Simulation summary

At the DFT-PBE level, RuSe2 (Pnnm, orthorhombic) (using the FeSe2 cell parameters) shows a Hill-averaged shear modulus GH of 94.93 GPa and an isotropic Young's modulus in the Voigt–Reuss–Hill (VRH) scheme of 248.5 GPa.
According to HSE06@PBE, Ga5AlN6 (Cm, monoclinic) has a calculated VBM–CBM gap of 3.6 eV.
At the DFT-PBEsol level, MnFePd6 (Fm-3m) shows a cell volume per atom of 14 Å³/atom.
At the WC level, AuCuCl2 (P3m1, trigonal) (remark: without LO-TO splitting) shows a highest Γ-point phonon frequency of 308 cm-1.
According to revPBE+D3(BJ), Cd4SSeTe2 (Pm) has a calculated Eg (direct) of 0.235 eV.
At the DFT-PBEsol level, scheelite-type HfGeO4 (-3% (001) biaxial strain) shows an electron effective mass m* of 0.75 m_0.
At the MACE-MPA-0+D3(BJ) (machine-learned potential) level, MgH2MoO5 (P-1) (+1% uniaxial strain along [001]) shows an E_strained − E_unstrained of 0.356 meV per atom and an axial stress under uniaxial loading (tensile positive) of 0.918 GPa.
At the DFT (LDA) level, WTaSi2 (P-6m2) shows a bulk modulus B of 213 GPa.
At the DFT-PBE level, SnGe2Si3N8 (Pm, monoclinic) (-1.2% (010) biaxial strain) shows an E_strained − E_unstrained of 3.959 meV per atom and an average in-plane stress (tensile positive) of -4.323 GPa.
At the HSEsol level, a two-dimensional crystal of PtS2 (using the PtSe2 cell parameters) shows an IP of 6.8 eV.
According to PET-OMat-S (machine-learned potential), RbYMo2O6 (P4/mmm) has a lowest optical phonon frequency at Γ (imaginary shown as negative) of -118.8 cm-1.
At the DFT-PBE level, CSn3 (P-4m2, tetragonal) shows a calculated VBM–CBM gap of 0.0 eV.
According to DFT-PBE, CaS3 (Pmm2, orthorhombic) (pressure: 0.5 GPa) (remark: doubtful) has a density of states within about 0.2 eV of the Fermi energy of 0.166 states/eV per atom.
According to PBE+D3(BJ), BiSbSe2Te (R3m, rhombohedral) (-1.5% (0001) biaxial strain) has a calculated Eg (direct) of 0.397 eV. As measured, unstrained BiSbSe2Te (tetradymite solid solution, R-3m) has a band gap of 0.3 eV (77 K, scanning tunneling spectroscopy).
According to PBE+U, Sr3CrNiO6 (R-3c, rhombohedral) has a unit cell dimension a of 9.703 angstrom and a c lattice constant of 10.90 angstrom.
According to DFT-PBE, In2BAlN4 (Cm, monoclinic) has a cell volume per atom of 12 Å³/atom.
According to DFT-PBEsol, alpha-Ga2O3 (R-3c) has a lowest optical phonon frequency at Γ (imaginary shown as negative) of 152.3 cm-1, a mean electronic dielectric constant ε∞ of 4.438, a zero-frequency electronic refractive index (directional average) of 2.107 and a linear birefringence (e-ray index minus o-ray index) of -0.031. In experiments on it, the electronic permittivity is 3.69 (α, corundum). In experiments on Ga2O3 (R-3c), the refractive index is 2.01 (film, 269 nm, at 633 nm, spectroscopic ellipsometry).
According to DFT-PBEsol, HfTiCSi (Pmn21, orthorhombic) (-1.2% (001) biaxial strain) has a maximum distance from Ti to its first-shell neighbors of 2.621 angstrom and a relative change in the (001) interplanar spacing of 0.112 %.
At the PBE0 level, ordered W0.5Mo0.5Se2 (P-3m1, trigonal) shows a calculated Eg (direct) of 2.517 eV. In experiments on W0.5Mo0.5Se2 (alloy, P63/mmc), the smallest direct gap is 1.6 eV (80 K, reflectance).
According to rev-vdW-DF2, AgAlTe2 (I-42d, tetragonal) (+1.6% (001) biaxial strain) has a cell volume per atom of 32 Å³/atom. Measurements on unstrained AgAlTe2 (I-42d) find a volume of 29.31 Å³/atom (diffraction).
At the revPBE+D3(BJ) level, Li2ClBr (P3m1) (-1% biaxial strain in the (0001) plane) shows an εs of 4.
According to MACE-MPA-0 (machine-learned potential), Co7GeSi (P3m1) has a stiffness matrix element C44 of 50.81 GPa.
According to DFT-PBEsol, ordered CoGe0.25Si0.75 (R3, rhombohedral) (+1% [11-20] uniaxial strain) has a cell volume per atom of 11 Å³/atom.
At the PET-OMat-S (machine-learned potential) level, Sn3AlN (Pm-3m, cubic) shows a heat of formation of 0.5 eV atom⁻¹.